ordered Pt2Ge0.5Si0.5 (P4/mmm); hybrid DFT (HSE06); theoretical band-gap energy 0.00 eV
CaScTeSe (R3m); HSE03; theoretical band-gap energy 0.00 eV
BeHgS2 (P-4m2), -1.5% strain applied along the [001] axis; DD-RSH-CAM; theoretical band-gap energy 2.35 eV
Zr6PtZn (Pm-3); HISS; theoretical band-gap energy 0.00 eV
Ge4S7O (P1); hybrid DFT (HSE06); theoretical band-gap energy 2.97 eV
magnesium orthosilicate (Mg2SiO4) (P-3m1), -2.4% strain applied along the [1-100] axis; PBEsol+D3(BJ); theoretical band-gap energy 4.85 eV; vs experiment: unstrained Mg2SiO4 (forsterite, Pnma): band gap 8.8 eV
monoclinic indium germanate; DD-RSH-CAM; theoretical band-gap energy 5.65 eV; vs experiment: band gap 4.43 eV
Au7Pt (Fm-3m); MS2; theoretical band-gap energy 0.00 eV
zirconium germanate (ZrGeO4) (Cmmm), +1.6% equibiaxial strain in (010); DFT-PBEsol; theoretical band-gap energy 1.15 eV
ZrCuSn (P63mc); hybrid DFT (HSE06); theoretical band-gap energy 0.00 eV
LuAgSSe (R-3m), +3% equibiaxial strain in (11-20); HISS; theoretical band-gap energy 2.55 eV
KMgPCl6 (P312); DFT (LDA); theoretical band-gap energy 3.10 eV
ordered Ge0.5Si0.5C (P-4m2), P = 10 GPa; GLLB-SC; theoretical band-gap energy 2.54 eV
SrCuH3 (Cmc21); HISS; theoretical band-gap energy 2.46 eV
cadmium telluride (CdTe) (R3m); DD-RSH-CAM; theoretical band-gap energy 1.85 eV; vs experiment: CdTe (cubic, F-43m): band gap 1.45 eV
Ba2Zn (I4/mcm); hybrid DFT (HSE06); theoretical band-gap energy 0.00 eV
W3C2 (R-3c); DFT-PBEsol; theoretical band-gap energy 0.00 eV
indium (In) (I4/mmm), +1.6% strain along the [110] axis, no transverse cell relaxation; hybrid DFT (HSE06); theoretical band-gap energy 0.00 eV; vs experiment: unstrained In (I4/mmm): band gap 0 eV (a metal, no gap)
Sr4ZnS5 (I4/mmm); evGW@r²SCAN; theoretical band-gap energy 3.05 eV
Ag2AsS3 (Imm2), -4.5% biaxial strain in the (100) plane; optB88-vdW; theoretical band-gap energy 0.00 eV
B7NP6 (I-4m2); DFT-PBEsol; theoretical band-gap energy 0.41 eV
Au3Cu2Ag (C2/m); AM05; theoretical band-gap energy 0.00 eV
Mg2Cd3Se5 (R-3m); DD-PBE0; theoretical band-gap energy 1.04 eV
Au4Si (I-42m); DFT (LDA); theoretical band-gap energy 0.00 eV
B4P3N (Imm2), +2% biaxial strain in the (010) plane; hybrid DFT (HSE06); theoretical band-gap energy 0.89 eV
Zr4CoPd (P4/mmm), fixed Ti4CoPd cell; hybrid DFT (HSE06); theoretical band-gap energy 0.00 eV
NiV (Pm-3m), fixed MoV cell; HSEsol; theoretical band-gap energy 0.00 eV
Hf3NbCN3 (Pmmm), on the lattice of Hf3ZrCN3; HSEsol; theoretical band-gap energy 0.00 eV
Sc2Au2CuAg (I4/mmm); LDA (VWN); theoretical band-gap energy 0.00 eV
AuPS2 (Pm); DD-r²SCANH; theoretical band-gap energy 1.76 eV
zircon-type scandium vanadate; AK13; theoretical band-gap energy 3.10 eV; vs experiment: optical gap 3.49 eV (77 K, lowest band of the luminescence excitation spectrum)
ordered Hf0.25Zr0.5Ti0.25O2 (Pm), +1% equibiaxial strain in (001); GW (G0W0@PBE); theoretical band-gap energy 5.52 eV